{"compound": "VW2CN2", "space_group": "Cm", "system": "+1.5% (010) biaxial strain", "method": "PBEsol", "D(E) averaged from about 0.2 eV below to about 0.2 eV above E_F [states/eV per atom]": 0.355, "strain energy per atom [meV per atom]": 11.38, "average of the two in-plane principal stresses (tension taken as positive) [GPa]": 13.03}
{"compound": "HgRuP2", "space_group": "R3m", "method": "r2SCAN", "D(E) averaged from about 0.2 eV below to about 0.2 eV above E_F [states/eV per atom]": 0.741, "Fermi velocity averaged over the Fermi surface [10⁵ m/s]": 3.983}
{"compound": "AgSn2AsBr2", "space_group": "P-6m2", "method": "PW91", "D(E) averaged from about 0.2 eV below to about 0.2 eV above E_F [states/eV per atom]": 0.125}
{"compound": "Fe2SeS", "space_group": "Pmc21", "method": "PBEsol", "remark": "doubtful", "D(E) averaged from about 0.2 eV below to about 0.2 eV above E_F [states/eV per atom]": 0.546}
{"compound": "Cu4Zn", "space_group": "P-6m2", "method": "PBE", "D(E) averaged from about 0.2 eV below to about 0.2 eV above E_F [states/eV per atom]": 0.303}
{"compound": "Zn2SbBr", "space_group": "P3m1", "system": "+3% uniaxial strain along [1-100]", "method": "PBE+D3(BJ)", "D(E) averaged from about 0.2 eV below to about 0.2 eV above E_F [states/eV per atom]": 0.118, "strain energy per atom [meV per atom]": -1.207, "stress along the uniaxial loading direction (positive for tension) [GPa]": -0.009}
{"compound": "ZnCdAl", "space_group": "P4mm", "system": "uniaxial strain ∥ [110]: -2%", "method": "PBE+D3(BJ)", "D(E) averaged from about 0.2 eV below to about 0.2 eV above E_F [states/eV per atom]": 0.278, "Fermi velocity averaged over the Fermi surface [10⁵ m/s]": 10.34, "strain energy per atom [meV per atom]": 2.323, "stress along the uniaxial loading direction (positive for tension) [GPa]": -1.977}
{"compound": "HfCrN2", "space_group": "P-6m2", "system": "on the lattice of HfMoN2", "method": "PBE", "remark": "doubtful", "D(E) averaged from about 0.2 eV below to about 0.2 eV above E_F [states/eV per atom]": 0.486, "Fermi velocity averaged over the Fermi surface [10⁵ m/s]": 1.396}
{"compound": "RhAl", "space_group": "Pm-3m", "system": "in the RhIn lattice", "method": "PBEsol", "D(E) averaged from about 0.2 eV below to about 0.2 eV above E_F [states/eV per atom]": 0.421, "Fermi velocity averaged over the Fermi surface [10⁵ m/s]": 3.819, "shear modulus (VRH average) [GPa]": 40.76, "Young's modulus (Voigt–Reuss–Hill average) [GPa]": 101.6, "C11 [GPa]": 110.6, "C12 [GPa]": 44.61}
{"compound": "AgTlSe2", "space_group": "P3m1", "method": "vdW-DF-cx", "remark": "doubtful: the k-mesh, or the interpolation on it, may be too coarse", "D(E) averaged from about 0.2 eV below to about 0.2 eV above E_F [states/eV per atom]": 0.268, "Fermi velocity averaged over the Fermi surface [10⁵ m/s]": 2.637}
{"compound": "NiAl7", "space_group": "Cmmm", "method": "PW91", "D(E) averaged from about 0.2 eV below to about 0.2 eV above E_F [states/eV per atom]": 0.386}
{"compound": "bcc Fe", "space_group": "Im-3m", "experimental value": "shear modulus = 81.2 GPa (polycrystal, 10 MHz pulse-echo), Young's modulus = 210 GPa (99% Fe), C11 = 226 GPa (α, 298 K)", "method": "PBEsol", "D(E) averaged from about 0.2 eV below to about 0.2 eV above E_F [states/eV per atom]": 0.946, "Fermi velocity averaged over the Fermi surface [10⁵ m/s]": 4.142, "spin polarization P close to the Fermi level [%]": 45.08, "shear modulus (VRH average) [GPa]": 102.3, "Young's modulus (Voigt–Reuss–Hill average) [GPa]": 266.1, "C11 [GPa]": 323.9}
{"compound": "NiCu9", "space_group": "P-6m2", "method": "PBEsol", "D(E) averaged from about 0.2 eV below to about 0.2 eV above E_F [states/eV per atom]": 0.406, "max. atomic spin moment m_s [μB]": 0.102}
{"compound": "Fe2CoPt", "space_group": "Cmcm", "method": "PBEsol", "D(E) averaged from about 0.2 eV below to about 0.2 eV above E_F [states/eV per atom]": 0.822, "spin polarization P close to the Fermi level [%]": -52.84, "max. atomic spin moment m_s [μB]": 2.672}
{"compound": "CuTlF4", "space_group": "R-3m", "method": "PBEsol", "D(E) averaged from about 0.2 eV below to about 0.2 eV above E_F [states/eV per atom]": 0.617, "spin polarization P close to the Fermi level [%]": -79.21, "max. atomic spin moment m_s [μB]": 0.353}
{"compound": "C11b HfPd2", "system": "+2.4% (001) biaxial strain", "method": "WC", "D(E) averaged from about 0.2 eV below to about 0.2 eV above E_F [states/eV per atom]": 0.602, "Fermi velocity averaged over the Fermi surface [10⁵ m/s]": 4.205, "strain energy per atom [meV per atom]": 15.58, "average of the two in-plane principal stresses (tension taken as positive) [GPa]": 6.066}